Simulation summary

Q: What does r2SCAN meta-GGA give for Ta4InC3 in P63/mmc?
A: The energy of formation is -0.61 eV per atom.

Q: What does r²SCAN+rVV10 give for Ba6N3Br2Cl in C2/m, no. 12?
A: The electron density of states mass is 1.3 m_e, the effective density of conduction states at 300 K is 3.6e+19 per cm³, the distance to the next conduction band is 0.40 eV, the hole mass is 2.1 m_e, the hole density of states mass is 5.0 m_e and the effective density of valence states at 300 K is 2.8e+20 per cm³.

Q: What does r2SCAN meta-GGA give for Sc4Ag3Al in P4/mmm, no. 123?
A: The shear modulus is 36.4 GPa, the Young's modulus is 96.0 GPa, the Poisson ratio is 0.32, the density is 5.56 g/cm³, the hydrostatic bulk modulus is 87.2 GPa and the universal anisotropy index is 1.7.

Q: What does HSE06 hybrid DFT give for ZnCrO3 in C2/c, no. 15?
A: The theoretical band gap is 1.72 eV.

Task: estimate the r²SCAN+rVV10 result for C18H14Cl2N2Zn in P-1.
Answer: mean Bader charge (N) -1.35 e, mean Bader charge (H) 0.09 e, mean Bader charge (Zn) 1.19 e, mean Bader charge (C) 0.09 e and mean Bader charge (Cl) -0.69 e

Q: What does r2SCAN meta-GGA give for La4Ga3Si in Pmm2, no. 25?
A: The shear modulus is 31.6 GPa, the Young's modulus is 79.0 GPa, the Poisson ratio is 0.25, the density is 5.97 g/cm³, the hydrostatic bulk modulus is 53.1 GPa and the universal anisotropy index is 0.47.

Q: What does r²SCAN+rVV10 give for In2SbTe in P4/mmm, no. 123?
A: The plasma frequency is 6.04 eV, the rms Fermi velocity is 11.2 ×10⁵ m/s, the resistivity times mean free path is 16.2 ×10⁻¹⁶ Ω m², the lowest plasma frequency is 5.82 eV, the highest plasma frequency is 6.15 eV and the resistivity times mean free path along best axis is 15.3 ×10⁻¹⁶ Ω m².

Task: estimate the HSE06 hybrid DFT result for VO2(B) in C2/m.
Answer: theoretical band gap 0.72 eV
Experiment gives it a band gap of 0.6 eV (give or take 0.1, in a phase that strain holds, at an unstated temperature, by infrared spectroscopy and ellipsometry, on a twinned crystal).